First-principles data

Ti4CN (I-4m2), (100) surface, 4.2 Å film
functional: GGA-PBEsol
surface energy per unit area: 2.1 J/m^2

LaY3O6 (P3m1), Ca substituting for Y (site 1 of 3), 1 in 12
functional: r²SCAN
net spin magnetic moment per cell: 1 μB
largest single-site spin moment (m_max): 0.256 μB

CuPt-ordered Ga2AsSb (R3m)
functional: r²SCAN
remark: doubtful
D(E) averaged from about 0.4 eV below to about 0.4 eV above E_F: 0.021 states/eV per atom

Ge7Si3 (Imm2), neutral Ge vacancy (site 2 of 4), 30-atom cell, Si-rich
functional: GGA-PBE
remark: doubtful: it includes the strain energy of another functional's geometry
ΔE_f: 2.2 eV

FeCo2 (P-3m1), (0001) surface, 18.5 Å film
functional: PW91
magnetic moment: 2.0 Bohr magnetons per atom

iron nickel boride FeNiB (No. 46)
functional: MACE-MPA-0 (machine-learned potential)
E_form: -0.2 eV atom⁻¹

antimony tribromide (No. 148)
functional: PBE0@PBE
calculated E_g (direct): 4.087 eV

AlAsGa2P2 (No. 156)
functional: GGA-PBEsol
lowest q = 0 optical phonon frequency ν_opt (minus sign if imaginary): 66.50 cm-1
relative permittivity ε_r (electronic contribution, averaged over directions): 10.48

titanium tin sulfide TiSnS4 (No. 10), 2D slab, 4 layers
functional: GGA-PBE
work function: 6.3 eV

cubic antiperovskite Ca3NSb
functional: WC
mean atomic volume: 22 Å³/atom
expt.: volume 22.87 Å³/atom (diffraction)

C2HfSi (No. 186)
functional: HSE06@PBE
calculated energy band gap: 1.8 eV

In5AlP4As2 (P3m1), neutral In interstitial, 36-atom cell, from the pure elements
functional: LDA
remark: doubtful: it includes the strain energy of another functional's geometry
ΔE_f: 2.0 eV

PrH3O3 (P63/m), (0001) surface, 7.5 Å film
functional: GGA-PBE
film thickness (nucleus to nucleus): 7.123 angstrom
min. internuclear distance: 0.972 angstrom

C40 chromium disilicide, (0001) surface plane, 8.4 Å film
functional: rSCAN
remark: doubtful: it includes the strain energy of another functional's geometry
surface energy per unit area: 2.0 J/m^2

zincite (zinc oxide), (10-10) surface plane, 8.4 Å film
functional: GGA-PBE
electron affinity χ: 4.7 eV
expt.: electron affinity 4.6 eV (single crystal, (10-10) face, sputtered and annealed, extrapolated to time zero after annealing, ARUPS)

In6SSe5 (No. 8)
functional: vdW-DF-cx
directionally averaged hole effective mass (harmonic mean): 0.151 m0

Hf2N2S (No. 194)
functional: GGA-PBE
remark: without LO-TO splitting
ω_max(Γ): 620 cm-1

indium gallium selenide InGaSe2 (No. 187), gallium-site cadmium (Cd_Ga), 1 in 8
functional: r2SCAN+rVV10
remark: doubtful: the moment doesn't fit the electron count, so bands are partly filled on this k-mesh
net spin magnetic moment per cell: 0.527 μB
largest single-site spin moment (m_max): 0.036 μB

tantalum niobium molybdenum arsenide TaNbMo2As8 (No. 8)
functional: LDA
remark: doubtful: it includes the strain energy of another functional's geometry
E_form: -0.4 eV atom⁻¹

intermetallic TiVMnCo (No. 99), (110) surface plane, 4.1 Å film
functional: GGA-PBEsol
magnetic moment: 0.1 Bohr magnetons per atom

zinc-blende tin carbide, (110) surface plane, 9.0 Å film, hydrogen-capped
functional: LDA
calculated energy band gap: 1.7 eV

CNZr2 (No. 164), neutral vacant zirconium site (Va_Zr) (next to 3 C and 3 N), 36-atom cell, from the pure elements
functional: MACE-MPA-0 (machine-learned potential)
ΔE_f: 5.6 eV

bismuth(III) selenide, selenium-site antimony (Sb_Se) (3-fold site) in a sheet, 4.76% Sb
functional: PBE+D4
remark: doubtful
net spin magnetic moment per cell: 0.000 μB
largest single-site spin moment (m_max): 0.000 μB

intermetallic NiAl7 (No. 2), neutral nitrogen in an interstitial position (N_i), 32-atom cell
functional: GGA-PBE
D(E) averaged from about 0.4 eV below to about 0.4 eV above E_F: 0.395 states/eV per atom